Calculated properties

A thin (110)-oriented layer of PbSbO2I (roughly 11 angstroms thick, using the ordered phase's crystallographic axes) was studied in rMS-RPBEl, where its VBM depth below vacuum equals 5.8 eV.
Within HISS, the (001) surface of LaSeO3F (space group #11) (6.7 Å thick film) is found to have a calculated energy gap of 6.4 eV.
Within PET-OMat-S (machine-learned potential), a neutral vacancy on the Co sublattice (V_Co) in Ti-Nb-Ru-Co compound Ti3NbRu3Co (space group #38) (32-site supercell, all Δμ = 0 relative to the elemental phases) is found to have a defect formation enthalpy ΔHf of 1.4 eV.
Within PBEsol+D3, a neutral vacancy on the I sublattice (V_I) (site 2 of 2) in β-BiI (supercell of 24 atoms, under bismuth-rich conditions) (remark: doubtful: it includes the strain energy of another functional's geometry) is found to have a defect formation enthalpy ΔHf of 1.4 eV.
SrCuCo2F8 (strontium copper cobalt fluoride) (space group #65) was studied in PBEsol, where its Hill shear modulus equals 22.40 GPa, its Hill-averaged Young's modulus equals 61.57 GPa, its max. atomic spin moment ms equals 2.728 μB, its Poisson's ratio from the Hill-averaged bulk and shear moduli equals 0.374, its longitudinal acoustic velocity (polycrystalline average) equals 5.040 km s⁻¹ and its aggregate shear-wave velocity VS equals 2.258 km s⁻¹.
Within HSE06@PBE, AgF2H (space group #166) is found to have a calculated smallest direct gap of 3.576 eV.
Within LDA, ZrTi5C6 (zirconium titanium carbide) (space group #12) is found to have a DOS near EF (about ±0.4 eV) of 0.166 states/eV per atom.
Within r2SCAN+SOC, the (001) surface of VW (space group P4/nmm) (12.2 Å film) (remark: doubtful: it includes the strain energy of another functional's geometry) is found to have a surface formation energy of 4.1 J/m^2.
Bi substituting for Se (site 3 of 4) in TaMo3Se8 (space group P-6m2) (12.5% Bi) was studied in r2SCAN, where its DOS near EF (about ±0.4 eV) equals 0.332 states/eV per atom.
Within PBEsol, ZrRu2Si2 (zirconium ruthenium silicide) (space group #139) is found to have a DOS near EF (about ±0.2 eV) of 0.434 states/eV per atom, a Hill shear modulus of 84.22 GPa, a Hill-averaged Young's modulus of 222.0 GPa, a single-crystal elastic constant C11 of 306.4 GPa, a single-crystal elastic constant C12 of 150.6 GPa and a single-crystal elastic constant C13 of 150.6 GPa.
The (001) surface of Ti-Rh compound Ti2Rh (space group #139) (19.4 Å thick film) was studied in PBEsol, where its work function φ equals 4.2 eV.
The (001) surface of CuBiO3 (copper bismuth oxide) (space group #14) (4.2 Å thick film) was studied in r2SCAN, where its EA equals 5.0 eV.
Within LDA, ZnV2O4 (zinc vanadium oxide) (space group #141) (remark: not the ground state) is found to have a DOS near EF (about ±0.4 eV) of 0.678 states/eV per atom, a spin polarization near EF of 74.33 % and a max. atomic spin moment ms of 1.939 μB. As measured, it has an ordered moment of 0.65 μB (for V, 1.8 K, neutron powder diffraction).
The (010) surface of CoPTe (space group #29) (17.4 Å thick film) was studied in r2SCAN, where its VBM depth below vacuum equals 5.1 eV.
Within OFR2, the Mn-Au-Al compound MnAu2Al (space group #194) is found to have a DOS near EF (about ±0.4 eV) of 0.324 states/eV per atom, a spin polarization near EF of -17.29 % and a max. atomic spin moment ms of 4.137 μB.
The (100) surface of In2Al3Sb5 (indium aluminum antimonide) (space group #44) (8.9 Å thick film) was studied in HSE06, where its VBM depth below vacuum equals 5.2 eV.
Zn substituting for Pd (site 1 of 4) in TaPd9Sb2 (space group P4/mmm) (11.1% Zn) was studied in MS-B86bl, where its DOS near EF (about ±0.4 eV) equals 0.793 states/eV per atom.
Within PET-OMat-S+D3(BJ) (machine-learned potential), Al substituting for Si in Li2SiO3 (space group Cmc21) (1 in 6) is found to have an energy of substitution of 2.3 eV.
A neutral Ba-on-In antisite (Ba_In) (site 3 of 3) in Ba-Ag-In compound BaAg6In6 (space group #12) (periodic cell with 26 atoms) was studied in PBEsol, where its DOS near EF (about ±0.4 eV) equals 0.355 states/eV per atom.
Within r2SCAN, the (11-20) surface of V4InAlC2 (space group P-6m2) (4.4 Å film) is found to have a mean nearest-neighbour (NN) spacing of 2.133 Å, a height difference between the highest and lowest nuclei in the film of 3.239 Å and a min. internuclear distance of 1.905 Å.
Within HSEsol, the (110) surface of Fe-Co-Pt-Ni compound Fe5Co3PtNi (space group #99) (7.7 Å thick film) is found to have a calculated energy gap of 0.0 eV.
A (100) film of La2SnSe5 (about 12 Å thick (on the ordered crystal's own axes)) was studied in HSE06, where its work function φ equals 5.4 eV.
Within rev-vdW-DF2, Cu3AsS4 (space group #215) is found to have a DOS near EF (about ±0.4 eV) of 0.389 states/eV per atom.
Within r2SCAN, the Ca-La-Ag compound CaLa2Ag6 (space group #191) is found to have a DOS near EF (about ±0.4 eV) of 0.647 states/eV per atom.